First-principles data

[revPBE+D3] Nb3Br8 [#166]: ΔEf = -0.89 eV per atom
[DFT (r2SCAN)] Gd(NO3)(OH)2 [#4]: lattice parameter a = 6.343 Å, lattice parameter b = 3.739 Å, c-axis length = 7.744 Å, unit cell parameter beta = 96.70 deg
[r2SCAN+D4] C15 ZrV2 [Fd-3m]: spin moment per V atom = 1.15 μ_B
[hybrid DFT (HSE06)] MgFe2O4 [#74]: cell volume per atom = 10.4 Å^3/atom [experimental value: MgFe2O4 (P4122): volume = 9.98 Å³/atom (diffraction)]
[DFT-PBE] BaHgS2 [#26]: cell volume per atom = 28.9 Å^3/atom [experimental value: volume = 27.86 Å³/atom (296 K, diffraction)]
[PBE0] Ti3SiC2 MAX phase: net magnetic moment μ = 0.00 μ_B/atom
[DFT (r2SCAN)] CrF2 [#14]: ΔEf = -2.72 eV per atom [experimental value: formation enthalpy = -181 kcal/mol (single crystal, 298 K)]
[HSE06, corrected for spin-orbit coupling] epsilon-Cu3Sn [#63]: ΔEf = -0.05 eV per atom [experimental value: Cu3Sn (phase not stated): formation enthalpy = -30.1 kJ/mol]
[DFT-PBE] yellow-phase CsSnI3 [#62]: cell volume per atom = 47.3 Å^3/atom [experimental value: volume = 43.59 Å³/atom (300 K, diffraction)]
[optB88-vdW] LiGdF4 [#88]: net magnetic moment μ = 1.17 μ_B/atom
[AM05] PdCrO2 delafossite: K0 = 177 GPa
[PET-OMat (a learned potential that was trained on PBE), at its own relaxed structure and not DFT's] Cd3As2 [#142]: cell volume per atom = 27.2 Å^3/atom [experimental value: volume = 25.36 Å³/atom (100 K, diffraction)]
[HSE06+D3] spinel ZnCr2S4 (remark: D3 may have made this false; without LO-TO splitting): maximum zone-center phonon frequency (no LO-TO splitting) = 398 1/cm
[OFR2] rocksalt AgF (remark: without LO-TO splitting): maximum zone-center phonon frequency (no LO-TO splitting) = 193 1/cm [experimental value: zone-centre TO phonon = 176 cm⁻¹ (low temperature)]
[hybrid DFT (HSE06)] rocksalt DyAs: cell volume per atom = 24.4 Å^3/atom [experimental value: volume = 24.14 Å³/atom (diffraction)]
[revTPSS] CsCl-type TlBr [Pm-3m]: cell volume per atom = 31.1 Å^3/atom [experimental value: volume = 31.52 Å³/atom (diffraction)]